Calculated properties

Within PET-OMAD-S (machine-learned potential), orthorhombic HfZrTi6N8 (Fmmm) (sheared by +3% between the [100] and [010] axes) is found to have an E_strain of 3.082 meV atom⁻¹ and a shear component of the stress tensor of 3.335 GPa.
orthorhombic HfRhP (Pnma) (+3% (001) biaxial strain) was studied in WC (remark: doubtful), where its density of states N(E) averaged over approximately EF ± 0.4 eV equals 0.252 states/eV per atom.
Within r2SCAN, orthorhombic TiVCr (Imma) (with the lattice vectors of TiTaCr) is found to have a density of states N(E) averaged over approximately EF ± 0.2 eV of 1.140 states/eV per atom, a Hill shear modulus of 39.40 GPa, an E_VRH of 106.6 GPa, a Poisson's ratio (Hill) of 0.353, a speed of sound (longitudinal, polycrystalline) of 5.629 km/s and a shear sound speed (polycrystalline) of 2.682 km/s.
Within LDA, tetragonal O (I4/mmm) is found to have a volume per atom of 9.6 A^3/atom.
Within LDA, tetragonal Ta2MnOs (P4/mmm) is found to have a density of states N(E) averaged over approximately EF ± 0.2 eV of 0.849 states/eV per atom, an average vF of 3.008 10⁵ m/s, a spin polarization P close to the Fermi level of 24.76 % and a max. atomic spin moment ms of 0.196 μ_B.
Within PBEsol+SOC, monoclinic CrZn6Ga6 (C2/m) is found to have a density of states N(E) averaged over approximately EF ± 0.4 eV of 0.402 states/eV per atom, a max. atomic spin moment ms of 2.593 μ_B and a maximum absolute local orbital moment of 0.022 μ_B.
Within HSEsol, calomel (HgCl) is found to have a calculated lowest direct bandgap of 4.062 eV and a harmonic average of the effective mass of holes over crystal directions of 1.320 m_e.
Within r2SCAN, tetragonal ScRhGeAl4 (P4/mmm) is found to have a C33 of 208.9 GPa, a C44 of 51.37 GPa, a Poisson's ratio (Hill) of 0.272, a speed of sound (longitudinal, polycrystalline) of 6.330 km/s, a shear sound speed (polycrystalline) of 3.545 km/s and a ΘD (elastic) of 458.8 K.
Within r2SCAN, rhombohedral ScCr2AlO6 (R3) (under uniaxial strain of +1.6% in the [0001] direction) is found to have a max. atomic spin moment ms of 2.597 μ_B, an orbital moment of the most magnetic element of -0.021 μ_B, an E_strain of 2.089 meV atom⁻¹ and a stress along the uniaxial loading direction (positive for tension) of 4.277 GPa.
Within HSE06, K2ZnSe2 (Ibam) (on the lattice of K2MnSe2) is found to have a calculated lowest direct bandgap of 2.978 eV. Measurements on unstrained K2ZnSe2 (Ibam) find a band gap of 3.4 eV (powder, diffuse reflectance).
monoclinic C6H9N3S2 (P2_1) (+1.5% (001) biaxial strain) was studied in LDA, where its calculated energy band gap equals 1.74 eV.
Within HSE12s, tetragonal Cu2HgSnTe4 (I-4) is found to have a calculated energy band gap of 0.39 eV.
hexagonal In2PAs (P-6m2) was studied in HSE06, where its density of states N(E) averaged over approximately EF ± 0.4 eV equals 0.269 states/eV per atom.
Within PET-MAD-S 1.6 (machine-learned potential), Pb3HgTe4 (P4/mmm) (remark: without LO-TO splitting) is found to have a maximum zone-center phonon frequency (no LO-TO splitting) of 112 cm-1.
Within r2SCAN, orthorhombic Au3AgIn3Sb2 (F222) is found to have a unit cell dimension a of 6.638 Å, a unit cell dimension b of 6.642 Å, a c of 19.63 Å, a crystal density of 9.873 g/cm^3 and a mean distance to the closest neighbouring atom of 2.816 Å.
Within PET-OMat-S (machine-learned potential), MnPt5 (Amm2) is found to have a ΘD (elastic) of 224.6 K.
Within HSE06, Cd2Zr3O8 (C2/m) (+1.5% biaxial strain in the (010) plane) is found to have a unit cell dimension a of 10.86 Å, a unit cell dimension b of 6.384 Å, a c of 5.612 Å, a crystal density of 5.503 g/cm^3, a mean distance to the closest neighbouring atom of 2.107 Å and a minimum distance from O to its nearest neighbors of 2.050 Å.
orthorhombic Cs4TlSb3 (Pmm2) was studied in PET-MAD-S 1.6 (machine-learned potential), where its enthalpy of formation equals -0.54 eV/atom.
rhombohedral CdZn3O4 (R-3m) was studied in r2SCAN+D4 (remark: doubtful), where its harmonic average of the effective mass of holes over crystal directions equals 0.786 m_e.
Within PBEsol, tetragonal NbTi2O6 (P4_2/mnm) is found to have an enthalpy of formation of -3.00 eV/atom.
Within r2SCAN, Sr4BiBr5 (C2/m) is found to have a volume per atom of 39.1 A^3/atom.
Within PBEsol, triclinic Mg4Sn3GeAs8 (P1) (under uniaxial strain of -1% in the [001] direction) is found to have a volume per atom of 26.7 A^3/atom.
Within PBEsol, hexagonal Pd2Si (P-62m) (-1% (11-20) biaxial strain) is found to have a volume per atom of 13.8 A^3/atom. Measurements on unstrained Pd2Si (P-62m) find a volume of 13.94 Å³/atom (diffraction).
Within CHGNet 0.3.0 (machine-learned potential), LiNbO3-type ZnPbO3 (R3c) is found to have a volume per atom of 12.9 A^3/atom.